DFT results

Within GFN1-xTB (tight binding), ordered Si0.5Ge0.25Sn0.25 in P-4m2 (ε_biax = +1% in the (110) plane) is found to have an E_strained − E_unstrained of 1.475 meV/atom and a mean in-plane stress σ∥ (positive = tensile) of 0.939 GPa.
GeSi3C3Sn in Pmm2 (+3% [100] uniaxial strain, lateral dimensions fixed) was studied in GFN1-xTB (tight binding), where its DOS near EF (about ±0.2 eV) equals 0.182 states/eV per atom, its E_strained − E_unstrained equals 10.23 meV/atom and its uniaxial stress (tension positive) equals 7.958 GPa.
zinc-blende GaP was studied in PBEsol, where its mean atomic volume equals 20.1 Å^3/atom. As measured, GaP (F-43m) has a volume of 20.24 Å³/atom (diffraction).
B3AlN2Sb2 in P3m1 was studied in r²SCAN, where its ρ_calc equals 5.118 g/cm3, its avg. NN distance rNN equals 1.826 Å, its a equals 3.332 Å, its c equals 11.17 Å and its Sb-site bond distance averaged over the first neighbor shell equals 2.206 Å.
CoNi2Cu in R3m was studied in PBE, where its a equals 2.497 Å, its c equals 24.73 Å, its ρ_calc equals 8.947 g/cm3, its avg. NN distance rNN equals 2.478 Å, its shortest Ni–neighbor distance in the first coordination shell equals 2.459 Å and its maximum first-shell bond length around nickel equals 2.536 Å.
CdHgAsBr in R3m (uniaxially strained by -2.4% along [0001]) was studied in PBEsol, where its avg. transverse strain εT equals 0.518 %.
IrPdGe2 in P21 was studied in PET-OMat-S (machine-learned potential), where its softest optical mode frequency at q = 0 (negative if unstable) equals 65.20 cm^-1.
Within PBE, AgCu4As3S4 in Pm (at a pressure of 2 GPa) is found to have an a of 5.360 Å, a b-axis length of 3.846 Å, a c of 11.38 Å, a ρ_calc of 5.087 g/cm3, an avg. NN distance rNN of 2.265 Å and a shortest S–neighbor distance in the first coordination shell of 2.218 Å.
Within PBEsol, SiSn in Fmmm (-3.6% biaxial strain in the (010) plane) (remark: without LO-TO splitting) is found to have a highest-frequency Γ mode without LO–TO splitting of 464 cm^-1.
Within SevenNet-l3i5 (machine-learned potential), ScTaO4 in Cmc21 (remark: without LO-TO splitting) is found to have a highest-frequency Γ mode without LO–TO splitting of 957 cm^-1.
Sc2O3 in R-3m (on the lattice of V2O3) was studied in PBEsol, where its avg. NN distance rNN equals 1.881 Å and its average nearest-neighbor distance at the 3-coordinate Sc site equals 1.881 Å.
HfWS3Se in P3m1 was studied in rev-vdW-DF2, where its DOS near EF (about ±0.2 eV) equals 0.317 states/eV per atom.
Within GFN1-xTB (tight binding), 27R-SiC in R3m (+1% uniaxial strain along [1-100]) is found to have a computed band gap of 2.30 eV. Experimentally, unstrained SiC (2H, P63mc) has a band gap of 3.33 eV (indirect).
Within PET-MAD-S 1.6+D3(BJ) (machine-learned potential), ordered In0.5Ga0.5As in Cm (Cm ordering, 44% unlike pairs) is found to have an enthalpy of formation of -0.38 eV atom⁻¹.
hexagonal perovskite RbNiCl3 was studied in PBE0, where its highest spin moment of any atom equals 1.645 μB. Measurements on it find an ordered moment of 1.6 μB (for Ni, extrapolated to 0 K).
Ni4GeSi3 in R3 was studied in LDA (remark: doubtful: it includes the strain energy of another functional's geometry), where its enthalpy of formation equals -0.39 eV atom⁻¹.
Within MS2, a 2D sheet of ordered InSe0.5S0.5 (in-plane strain: -1.2%, biaxial) is found to have an E_strained − E_unstrained of 3.080 meV/atom and a mean normal membrane stress (tension positive) of -0.989 N/m.
Within HSE06@PBE, Mg2LaTaO6 in C2/m is found to have a computed band gap of 4.76 eV.
InYAl2N4 in P-42m (ε_biax = +1% in the (110) plane) was studied in HSE06@PBE, where its computed min. direct gap equals 2.837 eV.
Within PBE+D3(BJ), MgSn5O6 in Cm (remark: without LO-TO splitting) is found to have a highest-frequency Γ mode without LO–TO splitting of 564 cm^-1.
Within PBE, a 2D sheet of TaInPCl is found to have a work function Φ of 4.19 eV.
Within PBE, BaSrRu2O6 in Imm2 (+4.5% shear strain between [001] and [100]) is found to have an avg. NN distance rNN of 2.132 Å, a shortest O–neighbor distance in the first coordination shell of 1.982 Å and a maximum first-shell bond length around oxygen of 2.061 Å.
SnGe2O6 in C222 (at 8 GPa) was studied in PBE (remark: doubtful), where its directional harmonic mean hole mass ⟨1/mh*⟩⁻¹ equals 1.739 m_0.
Within rigid-ion Morse (force field), Li8GeO6 in P63cm is found to have a mean atomic volume of 9.6 Å^3/atom. As measured, it has a volume of 9.37 Å³/atom (diffraction).
RbCsCuBr4 in I-4m2 was studied in r²SCAN (remark: doubtful), where its directional harmonic mean hole mass ⟨1/mh*⟩⁻¹ equals 1.475 m_0.
Within r²SCAN, CoPd in Pm-3m is found to have a magnetization M of 1.20 Bohr magnetons per atom. When CoPd (phase not stated) is measured, the saturation moment per atom is 1.16 μB.
Within PBEsol, AgIn2 in I4/mmm is found to have a DOS near EF (about ±0.2 eV) of 0.368 states/eV per atom and a mean Fermi velocity ⟨vF⟩ of 12.18 10⁵ m/s.
hexagonal Gd2O3 (uniaxially strained by -3% along [1-100]) was studied in r²SCAN (remark: doubtful: the k-points may have missed a band edge, or a crossing of bands), where its computed band gap equals 4.20 eV. In experiments on unstrained Gd2O3 (Ia-3), the band gap is 5.3 eV (approximate).
ordered Ta1.6Nb0.4B in C2/m was studied in PBEsol, where its average nearest-neighbor distance at the 6-coordinate B site equals 2.239 Å.
Within GW (G0W0@LDA), ordered RbBr0.5Cl0.5 in P4/mmm (keeping the Cs2BrCl lattice) is found to have a computed min. direct gap of 6.457 eV.
Ti6CN5 in P2/m (+3% [010] uniaxial strain, lateral dimensions fixed) was studied in MACE-MPA-0 (machine-learned potential), where its E_strained − E_unstrained equals 12.78 meV/atom and its uniaxial stress (tension positive) equals 13.74 GPa.
ordered In0.5GaAl0.5O3 in R3 (uniaxially strained by +1% along [0001]) was studied in MACE-MPA-0 (machine-learned potential), where its mean atomic volume equals 10.4 Å^3/atom.